First-principles data

silicon in Pm-3m, started as R-3m by PET-OMAD-S (machine-learned potential) (remark: doubtful: it includes the strain energy of another functional's geometry) -> ΔE (vs. Pm-3m phase) -1.16 meV/atom
tetragonal SZO in I4/mcm by PW91 (remark: doubtful: it includes the strain energy of another functional's geometry) -> ΔE (vs. Pm-3m phase) -34.05 meV/atom
tetragonal BaTiO3 in P4mm by GGA-PBEsol -> ΔE (vs. Pm-3m phase) -3.13 meV/atom
S in P3221 by PBE+D3(BJ) -> ΔE (vs. Pm-3m phase) -393.1 meV/atom
cubic lead hafnate, started as Pmmm by SevenNet-l3i5 (machine-learned potential) -> ΔE (vs. Pm-3m phase) 0.00 meV/atom
hexagonal WO3 in P6/mmm by r²SCAN (remark: doubtful: it includes the strain energy of another functional's geometry) -> ΔE (vs. Pm-3m phase) 0.41 meV/atom
PZO in Pnma by GGA-PBE -> ΔE (vs. Pm-3m phase) -40.28 meV/atom
cubic barium stannate, started as P4mm by TPSS (remark: doubtful: it includes the strain energy of another functional's geometry) -> ΔE (vs. Pm-3m phase) -0.15 meV/atom
STO in P4mm by r²SCAN (remark: doubtful: it includes the strain energy of another functional's geometry) -> ΔE (vs. Pm-3m phase) -0.05 meV/atom
lithium niobate in P4/mbm by GGA-PBE (remark: doubtful: it includes the strain energy of another functional's geometry) -> ΔE (vs. Pm-3m phase) -60.07 meV/atom
cubic perovskite BaGeO3 in Pm-3m, started as C2/m by MACE-MPA-0 (machine-learned potential) -> ΔE (vs. Pm-3m phase) 0.00 meV/atom
Br3 Cs1 Hg1 in P6<sub>3</sub>/mmc by LDA (remark: doubtful: it includes the strain energy of another functional's geometry) -> ΔE (vs. Pm-3m phase) 2.74 meV/atom
YAP (yttrium orthoaluminate) by GGA-PBE (remark: doubtful) -> ΔE (vs. Pm-3m phase) -149.0 meV/atom
nickel germanide in F-43m by MACE-MPA-0 (machine-learned potential) -> ΔE (vs. Pm-3m phase) 337.8 meV/atom
strontium stannate in P4/mbm by GGA-PBE -> ΔE (vs. Pm-3m phase) -29.84 meV/atom
yttrium fluoride in R-3c by PET-OMat-S (machine-learned potential) (remark: doubtful) -> ΔE (vs. Pm-3m phase) -0.24 meV/atom
calcium stannate in Amm2 by PBE+D3(BJ) (remark: doubtful: it includes the strain energy of another functional's geometry) -> ΔE (vs. Pm-3m phase) -16.59 meV/atom
macedonite (PTO) by LDA -> ΔE (vs. Pm-3m phase) -17.53 meV/atom
orthorhombic perovskite potassium niobate, started as Amm2 by MACE-MPA-0 (machine-learned potential) -> ΔE (vs. Pm-3m phase) -12.54 meV/atom
CsPbBr3 in I4/mcm by RPBE (remark: doubtful: it includes the strain energy of another functional's geometry) -> ΔE (vs. Pm-3m phase) -7.31 meV/atom
I1 Na3 S1 in R3m by GGA-PBEsol (remark: doubtful: it includes the strain energy of another functional's geometry) -> ΔE (vs. Pm-3m phase) 0.02 meV/atom
δ-cesium lead triiodide by rSCAN (remark: doubtful: it includes the strain energy of another functional's geometry) -> ΔE (vs. Pm-3m phase) -40.20 meV/atom
rhombohedral aluminium fluoride by LDA (remark: doubtful: it includes the strain energy of another functional's geometry) -> ΔE (vs. Pm-3m phase) -14.43 meV/atom
antimony in Cmmm by revPBE (remark: doubtful: it includes the strain energy of another functional's geometry) -> ΔE (vs. Pm-3m phase) -17.16 meV/atom
tin in Imma by PET-OMat-S (machine-learned potential) -> ΔE (vs. Pm-3m phase) -46.22 meV/atom
RbF in F-43m by GGA-PBE -> ΔE (vs. Pm-3m phase) -26.16 meV/atom
diamond-cubic Ge in Fd-3m by AM05 (remark: doubtful: it includes the strain energy of another functional's geometry) -> ΔE (vs. Pm-3m phase) -205.7 meV/atom
In in C2/m by LDA (VWN) (remark: doubtful: it includes the strain energy of another functional's geometry) -> ΔE (vs. Pm-3m phase) -63.04 meV/atom
LAO in I4/mcm by GGA-PBEsol -> ΔE (vs. Pm-3m phase) -5.19 meV/atom
orthorhombic perovskite barium metaplumbate, started as C2/m by MACE-MPA-0 (machine-learned potential) -> ΔE (vs. Pm-3m phase) -21.75 meV/atom
RbCdBr3 in P63mc by r²SCAN -> ΔE (vs. Pm-3m phase) -18.81 meV/atom
cubic barium zirconate, started as Amm2 by GGA-PBEsol -> ΔE (vs. Pm-3m phase) 0.01 meV/atom, VRH Poisson's ratio 0.247, longitudinal wave speed c<sub>L</sub> in a polycrystal 6.875 km/s, polycrystalline transverse sound velocity 3.983 km/s, Debye temperature (elastic) 537.0 K [experiment: Poisson's ratio = 0.237 (polycrystal, 96% dense, 298 K), Debye temperature = 544 K (from elastic constants, ultrasonic pulse echo)]